zinc-blende BP [F-43m], -3% biaxial strain in the (110) plane by BLYP → strain energy 29.04 meV atom⁻¹, avg. in-plane stress (+ = tension) -13.32 GPa
ordered Ba₀.₇₅Sr₀.₂₅C₂ [C2, #5], +1.8% [100]/[010] shear strain by PBEsol → wavenumber of the lowest-lying optical phonon at the Brillouin zone centre (negative if imaginary) 47.45 cm⁻¹
SrPtZn [P6̄m2, #187] by vdW-DF-C09 (remark: without LO-TO splitting) → maximum zone-center phonon frequency (no LO-TO splitting) 202 cm⁻¹
FeIr₇ [Fm3̄m, #225] by r2SCAN (remark: not the ground state) → E_f -0.06 eV/atom
CaMgLi [I4mm, #107] by PBEsol → room-temperature resistivity 15.0 μΩ cm
H₂AlBr₅ [P1, #1] by rVV10 → G_VRH 5.61 GPa, polycrystalline Young's modulus (Hill) 13.98 GPa, isotropic Poisson ratio (VRH) 0.245
Sn₃S₄Se₂ [P3m1, #156] by MACE-MPA-0+D3(BJ) (machine-learned potential) → E_f -0.50 eV/atom
In2Ga3BP6 [Pmm2] by HSE06 (remark: doubtful: it includes the strain energy of another functional's geometry) → E_f -0.27 eV/atom
MnNi₃Ga₂ [P3̄m1, #164] by OFR2 → atomic volume 11.7 A^3/atom
LaFeF₆ [Fm3̄m, #225], (110)-plane biaxial strain: -0.8% by SCAN → highest spin moment of any atom 4.306 μ_B
HfRu₂Ge [Fm3̄m, #225] by PET-OMAD-S (machine-learned potential) → G_VRH 111.3 GPa, polycrystalline Young's modulus (Hill) 286.3 GPa, elastic stiffness coefficient c11 391.6 GPa, elastic stiffness coefficient c12 138.4 GPa, elastic stiffness coefficient c44 102.2 GPa, isotropic Poisson ratio (VRH) 0.286
ordered In₀.₈Al₀.₂P [I4̄m2, #119] by GFN1-xTB (tight binding) (remark: without LO-TO splitting) → maximum zone-center phonon frequency (no LO-TO splitting) 366 cm⁻¹
Pd4Pt2Ge3 [Amm2] by PET-OMat-S (machine-learned potential) (remark: doubtful: the cell and its end members may not have kept one structure) → ΔE_mix vs. P6̄2m Pt₂Ge and P6̄2m Pd₂Ge -33.60 meV atom⁻¹
Cu2ZrSe3 [C2/m] by PET-OMAD-S+D3(BJ) (machine-learned potential) → ΘD (elastic) 257.4 K
YGa₂Ge₂ [P3̄m1, #164] by MACE-MPA-0 (machine-learned potential) → E_f -0.36 eV/atom
Ir₅Ni [P4/mmm, #123] by r2SCAN+rVV10 → atomic volume 13.5 A^3/atom
ordered PbGe₀.₅Sn₀.₅ [R3̄m, #166] by PBEsol → elastic stiffness coefficient c33 64.20 GPa, elastic stiffness coefficient c44 13.93 GPa, isotropic Poisson ratio (VRH) 0.317, aggregate compressional wave velocity VP 2.827 km/s, polycrystalline transverse sound velocity 1.464 km/s, ΘD (elastic) 149.3 K
Ru₄Hf₃Si [Im3̄m, #229] by PBEsol → aggregate compressional wave velocity VP 5.397 km/s, polycrystalline transverse sound velocity 2.954 km/s, ΘD (elastic) 394.6 K
LaWF6 [Fm-3m] by r2SCAN → wavenumber of the lowest-lying optical phonon at the Brillouin zone centre (negative if imaginary) 43.42 cm⁻¹
ScSI [R3̄m, #166] by LDA (VWN) → directional harmonic mean hole mass ⟨1/mh*⟩⁻¹ 0.718 mₑ
Y₄GaN₅ [Immm, #71] by r2SCAN → atomic volume 13.7 A^3/atom
HfTi2Re [Immm] by HSE06 → calculated band gap 0.00 eV
B3 BeSe, (111) plane strained biaxially by +2.4%, remaining dimensions unchanged by r2SCAN → strain energy 11.92 meV atom⁻¹, avg. in-plane stress (+ = tension) 4.456 GPa
TlGaSSe [P63mc], +3.6% biaxial strain in the (0001) plane, other dimensions held by r2SCAN+D3(BJ) → wavenumber of the lowest-lying optical phonon at the Brillouin zone centre (negative if imaginary) 14.64 cm⁻¹
Ba₂CaGeTe₄ [P2/m, #10] by PBEsol → E_f -1.26 eV/atom
Ni₂CuAl [Fmmm, #69] by HISS → electronic density of states near the Fermi level (within about 0.4 eV) 0.216 states/eV per atom
Zr₃SSe₅ [P3m1, #156] by r2SCAN+rVV10 → E_f -1.62 eV/atom
MgGeO₃ ilmenite by r2SCAN0 → calculated band gap 7.18 eV; vs expt.: MgGeO3 (Pbca): optical gap = 5.68 eV (polycrystal, 295 K, diffuse reflectance)
Ba2Ga4Te3Se5 [Pm] by PBEsol (remark: doubtful) → average ε∞ 7.340, direction-averaged n(0) 2.709
CaMg₂CdO₄ [Cmmm, #65], (001)-plane biaxial strain: -1.5% by vdW-DF2 → atomic volume 12.5 A^3/atom
InSnTe₃ [P3̄1m, #162] by LDA → E_f -0.17 eV/atom
AgCuAl₆ [Cmmm, #65] by PBEsol → atomic volume 15.5 A^3/atom